* TaSiC2(11-20) surface (No. 160), d_slab = 8.0 Å: PBE work function 4.11 eV
* AlNbN2 (aluminum niobium nitride) (No. 166), (11-20) surface plane, d_slab = 5.7 Å: LDA work function 4.14 eV
* ordered Ta0.5Nb0.5N(11-20) surface (No. 187), d_slab = 4.4 Å: LDA work function 4.26 eV
* PdSe2 (Pa-3), (100) surface, 6.2 Å film: PBEsol work function 5.04 eV [expt.: PdSe2 (puckered pentagonal layered, Pbca): work function 4.88 eV (film, 20 layers, Kelvin probe force microscopy)]
* ScZr2C3 (I4/mmm), (001) surface, 13.8 Å film: LDA work function 4.65 eV
* HfZrC (hafnium zirconium carbide) (No. 31), (100) surface plane, d_slab = 6.6 Å: r²SCAN work function 3.11 eV
* Ge2SbAuTe5 (P3m1), (11-20) surface, 6.4 Å film: LDA work function 4.70 eV
* NaTiWO4 (sodium titanium tungsten oxide) (No. 156), nanosheet, number of layers: 1: HSE06 (remark: doubtful: this k-mesh is coarse for a metal) work function 7.01 eV
* W2ReS6 (tungsten rhenium sulfide) (No. 8), nanosheet, number of layers: 1: PBE+D3(BJ) work function 4.01 eV
* FeB-type HfSi(100) surface, d_slab = 3.4 Å: RPBE work function 2.54 eV
* MnP-type PdGe(010) surface, d_slab = 5.4 Å: PBE work function 4.38 eV
* MnNiAlSi (manganese nickel aluminum silicide) (No. 216), (110) surface plane, d_slab = 4.0 Å: PBE work function 4.60 eV
* Ta2NiSe5, sheet: PBE work function 4.96 eV
* WSnO4 (tungsten tin oxide) (No. 65), (100) surface plane, d_slab = 6.8 Å: PBEsol work function 5.17 eV
* ordered Ge0.25Si0.75(100) surface (No. 5), 13.5 Å thick hydrogen-passivated film: PBEsol work function 4.15 eV
* CoFe, (110) film, about 10 Å thick, with Pd for the outermost Fe: PBE work function 4.96 eV